Computed values

paratellurite (tellurium dioxide); DFT (r2SCAN); r2SCAN high-frequency relative permittivity: 5.00 [experimental value: electronic permittivity = 5.38 (alpha, tetragonal paratellurite, single crystal, along c, 300 K, FT-IR reflectance)]
NaScPd6 [P4/mmm]; DFT (r2SCAN); mean atomic volume: 16 Å³ per atom
Ni3Se4S2 [Pnnm]; DFT (r2SCAN); mass per unit volume: 5.80 g/cm³; energy relative to the most stable decomposition products: 30 meV per atom; atomization energy per atom: 3.66 eV per atom
Ga<sub>6</sub>Rh<sub>6</sub>La<sub>4</sub>Na(211) surface [Im-3m, #229]; DFT (r2SCAN); surface energy γ: 1.2 J/m2
GeB31CN31 [R3m], (01-12) surface; DFT (r2SCAN) (remark: may be polar); surface energy γ: 2.8 J/m2
HfBeAg<sub>2</sub>Te<sub>4</sub> [P-42m, #111]; hybrid DFT (HSE06); calculated E<sub>gap</sub>: 1.9 eV
Sn(PO4)(OH)·H2O [P-1]; DFT (r2SCAN); shear elastic modulus: 28 GPa; Young's modulus (Y): 72 GPa
Pd<sub>2</sub>La<sub>3</sub>KTe<sub>3</sub> [P-3m1, #164]; r2SCAN+rVV10; mean atomic volume: 32 Å³ per atom
WY<sub>4</sub>N<sub>4</sub> [P4/nmm, #129], dilute-limit O incorporation; DFT (r2SCAN); heat of solution of oxygen on the nitrogen sublattice: -7.17 eV; solution energy of O on the N site at saturation: -0.23 eV; volume change per O atom substituting for N: -2.8 Å³
SnNbTa<sub>2</sub>C<sub>2</sub> [P6<sub>3</sub>/mmc, #194]; DFT (r2SCAN); mean atomic volume: 14 Å³ per atom
Ti<sub>5</sub>Sc<sub>2</sub>O<sub>13</sub> [Cmcm, #63]; DFT (r2SCAN) (remark: without LO-TO splitting); highest phonon wavenumber at q = 0 (without LO–TO splitting): 836 cm^-1
SnCdSbP [Cc, #9], Ag<sub>Cd</sub> defect; a hydrogen-like model (on r2SCAN+rVV10's band mass) (remark: a hydrogen-like estimate); ionization energy of the deepest defect level, measured from the nearer band edge: 0.02 eV; E<sub>A</sub> − E<sub>V</sub> for Ag: 0.02 eV